DFT results

- gallium aluminum phosphide (GaAl2P3) (P3m1), (11-20) surface plane, 7.7 Å film: PBEsol E_vac − E_VBM 5.64 eV
- magnesium scandium aluminum oxide (MgScAlO4) (R3m), (11-20) surface plane, 6.5 Å film: PBE E_vac − E_VBM 5.82 eV
- rock-salt RbCl (Fm-3m), (001) surface, 13.1 Å film: LDA E_vac − E_VBM 6.22 eV
- YF3 (P-3m1), (10-10) surface, 17.0 Å film: PBEsol E_vac − E_VBM 8.97 eV
- indium gallium selenide (InGaSe2) (P3m1), isolated sheet, 1 layer: LDA (remark: doubtful) E_vac − E_VBM 6.22 eV
- scandium aluminum nitride (Sc3AlN4) (C2/m), (010) surface plane, 4.6 Å film: PBEsol E_vac − E_VBM 3.63 eV
- Hg2ZnS2Se (P3m1), (11-20) surface plane, 10.4 Å film: PBE+D3(BJ) E_vac − E_VBM 5.56 eV
- monoclinic InSe, isolated sheet, 1 layer: HSE06@PBE E_vac − E_VBM 5.83 eV
- barium strontium oxide (BaSrO2) (P4/mmm), (110) surface plane, 5.4 Å film: PBE E_vac − E_VBM 2.86 eV
- CuPt-ordered GaInAs2 (R3m), (11-20) surface, 4.2 Å film: r2SCAN+D3(BJ) E_vac − E_VBM 5.45 eV
- SnSiO4 (Cmmm), (010) surface plane, 13.0 Å film: PBE E_vac − E_VBM 7.26 eV
- hexagonal Na3P (P63/mmc), (0001) surface plane, 13.3 Å film: PBE+D3(BJ) E_vac − E_VBM 2.67 eV
- ZnInAlO4 (R3m), (11-20) surface, 8.2 Å film: PBE E_vac − E_VBM 6.05 eV
- yttrium oxide (Y2O3), slab model of the (0001) surface, about 10 Å thick, with Ga for the outermost Y: r²SCAN E_vac − E_VBM 6.68 eV
- AlBN2, slab model of the (11-20) surface, about 7 Å thick ({110} on the underlying cubic axes), with Sb for the outermost Al: PBEsol E_vac − E_VBM 4.93 eV
- GePbCSn (R3m), (11-20) surface, 4.1 Å film: PBEsol E_vac − E_VBM 4.57 eV
- lead tin telluride (PbSnTe2) (R-3m), (11-20) surface plane, 9.0 Å film: WC E_vac − E_VBM 4.48 eV
- Cd3SSeTe (Cm), (010) surface plane, 8.7 Å film: HSE06@PBE E_vac − E_VBM 6.16 eV
- Mg2AsI (P3m1), (11-20) surface plane, 8.2 Å film: LDA E_vac − E_VBM 5.10 eV
- β-Sn3N4 (P63/m), (0001) surface, 3.5 Å film: PBE E_vac − E_VBM 6.06 eV [experiment: Sn3N4 (Fd-3m): ionisation energy 5.9 eV (film)]
- strontium hafnium tin oxide (Sr2HfSnO6) (I4/m), (100) surface plane, 8.5 Å film: LDA E_vac − E_VBM 6.30 eV
- 2H-GaAs, (10-10) surface plane, 10.4 Å film: PBEsol E_vac − E_VBM 4.94 eV [experiment: GaAs (phase not stated): ionisation energy 5.47 eV (photothreshold)]
- Al3InAsSb3 (R3m), (11-20) surface plane, 13.0 Å film: PBEsol E_vac − E_VBM 4.74 eV
- β-Ge3N4, (0001) surface plane, 4.6 Å film: PBE E_vac − E_VBM 6.08 eV